At the PBEsol level, PbFCl-type barium hydride chloride shows a volume of 22.3 Å³ per atom. In the lab, BaHCl (P4/nmm) shows a volume of 23.29 Å³/atom (diffraction).
According to PBE+D3(BJ), a 2D sheet of bulk Janus 3R-MoSSe (3 layers) (remark: doubtful) has an ionization potential of 3.93 eV.
According to PBE, a lead substitutional on antimony (Pb_{Sb}) (site 2 of 2) in a sheet of Sb4S3Te3 (1 in 8) (remark: doubtful) has a work function of 5.45 eV.
According to PBE0@PBE, a nitrogen substitutional on oxygen (N_{O}) (site 1 of 3) in tantalum pentoxide (Ta2O5) in #65 (10% N) (remark: doubtful) has a computed widest gap near the Fermi level of 2.348 eV. As measured, undoped Ta2O5 (phase not stated) has a band gap of 3.9 eV.
According to TPSS, a neutral tungsten antisite on the antimony site (W_{Sb}) in WZrSb2Cl2 in #187 (24-atom cell) has a density of states within about 0.4 eV of the Fermi level of 0.300 states/eV per atom.
According to PBE, the (010) facet of SnGeSi in #8 (4.2 Å film, hydrogen-capped) has an ionization potential of 4.99 eV.
At the r2SCAN level, neutral interstitial indium (In_{i}) in In5GaP6 in #156 (36-atom cell) (remark: doubtful) shows a net spin moment of the cell of 0.100 μB and a largest spin moment on one atom of 0.010 μB.
At the optB88-vdW level, O substituting for N (site 1 of 3) in W4MoN5 in P-6m2 (1 in 20) (remark: doubtful: the cells may differ in a second way, such as a distortion that only some of them made, so their differences needn't come from the stated change) shows a density of states within about 0.4 eV of the Fermi level of 0.500 states/eV per atom.
At the vdW-DF-cx level, the (100) facet of TaPO5 in #129 (12.9 Å film) shows an ionization potential of 7.73 eV.
At the PBEsol level, the (100) facet of hafnium titanate (HfTiO4) in #119 (7.8 Å film) shows an electron affinity of 3.80 eV.
At the r2SCAN level, a neutral antimony-site vacancy (V_{Sb}) in zinc-blende aluminum antimonide (32-atom cell, Sb-rich) (remark: doubtful: it includes the strain energy of another functional's geometry) shows a formation energy of 4.46 eV.
According to PBE, the (110) facet of Sn2GeSi in #12 (12.2 Å film, hydrogen-capped) has an electron affinity of 3.99 eV.
According to PBEsol, the (11-20) facet of α-zirconium in #194 (6.4 Å film) (remark: doubtful: the cells may differ in a second way, such as a distortion that only some of them made, so their differences needn't come from the stated change) has a work function of 3.37 eV. Experimentally, Zr (P63/mmc) has a work function of 4 eV (polycrystal, preferred literature value).
According to r2SCAN, a hydrogen substitutional on oxygen (H_{O}) (site 1 of 3) in Sn3GeO8 in #71 (1 in 16) has a lattice constant a of 6.341 Å, a lattice constant b of 6.632 Å, a lattice constant c of 6.687 Å, a mean distance from the doped site to its 3 nearest neighbours of 2.161 Å and a change in volume per atom of 2.425 %.
According to SevenNet-l3i5 (machine-learned potential), Sr2CuNi3As4 in #21 has a formation energy of -0.64 eV per atom.
According to rev-vdW-DF2, a neutral carbon-site vacancy (V_{C}) (site 1 of 4) in MoSi3C4 in #156 (32-atom cell) (remark: doubtful: the average over energy may be far from the value at the Fermi level itself, and can even change the other way) has a density of states within about 0.4 eV of the Fermi level of 0.321 states/eV per atom.
According to HSEsol, the (11-20) facet of Tl2VCS in #187 (6.9 Å film) has a net magnetic moment of 0.20 μB per atom.
According to LDA, a (001)-oriented film of calcium chloride (CaCl2) (about 10 Å thick, with Sr for the outermost Ca) has an ionization potential of 6.11 eV.
According to PBE+D3(BJ), Sn4S5Se3 in Pm (remark: doubtful) has a mean electron effective mass of 0.31 electron masses.
At the HSE03 level, zinc-blende SiGe shows a computed band gap of 0.96 eV. Experiment gives Si0.5Ge0.5 (alloy, amorphous) an optical gap of 1.45 eV (film, hydrogenated a-Si,Ge:H, about 50 at.% Ge, glow discharge, Tauc plot).
At the PBE level, NiCu2 in #12 shows a volume of 11.5 Å³ per atom.
According to PBEsol, a neutral nitrogen-site vacancy (V_{N}) (next to 1 Al, 1 Ga and 2 Sc) in Sc2GaAl3N6 in #8 (36-atom cell) has a mean outward shift of the defect site's first shell of neighbours of -0.102 Å and a largest shift of a host atom of 0.148 Å.
According to LDA, the (11-20) facet of HfWN2 in #187 (8.7 Å film) has a surface energy of 2.83 J/m².
According to RPBE, the (11-20) facet of Li4Ag2InBi in #160 (11.6 Å film) has a density of states within about 0.2 eV of the Fermi level of 0.282 states/eV per atom.
According to PBEsol, a neutral silicon-site vacancy (V_{Si}) in α-molybdenum disilicide in #139 (27-atom cell) has a mean outward shift of the defect site's first shell of neighbours of 0.006 Å and a largest shift of a host atom of 0.102 Å.
According to LDA, the (11-20) facet of zinc tin arsenide (ZnSnAs2) in #156 (4.2 Å film) has an ionization potential of 5.45 eV.
According to PBEsol, Ni3CuAl4 in #166 has a formation energy of -0.58 eV per atom.
According to PBEsol, the (11-20) facet of CSi3 in #156 (10.1 Å film) has a density of states within about 0.2 eV of the Fermi level of 0.170 states/eV per atom.
According to LDA, a neutral molybdenum-site vacancy (V_{Mo}) in WMoN2 in #25 (32-atom cell) has a density of states within about 0.4 eV of the Fermi level of 0.435 states/eV per atom.
According to r2SCAN, Na6CdCl8 in Fm-3m (remark: doubtful: it includes the strain energy of another functional's geometry) has a formation energy of -1.95 eV per atom.
At the PBE0@PBE level, the (11-20) surface of SrPbCl4 in R-3m (7.5 Å film) shows a computed band gap of 5.52 eV.
At the rev-vdW-DF2 level, a neutral sulfur-site vacancy (V_{S}) (site 4 of 4) in InGa3S4 in #156 (32-atom cell, from the pure elements) shows a formation energy of 3.10 eV.